DFT results

formula	symmetry	system	functional	theoretical band gap [eV]	observed
Pb$_2$AlNbO$_6$	Fm-3m	constrained to the Ba$_2$AlNbO$_6$ lattice	r²SCAN+rVV10	2.99	-
magnesium germanium nitride	P3m1	-	PBEsol	0.24	MgGeN2 (Pna21): band gap = 4.28 eV (film, optical transmittance)
zirconium germanate	I4$_1$/a	under biaxial strain of +1.5% in the (001) plane	r2SCAN	4.40	-
LaTiPt2Ge2	P-3m1	-	HSE06	0.00	-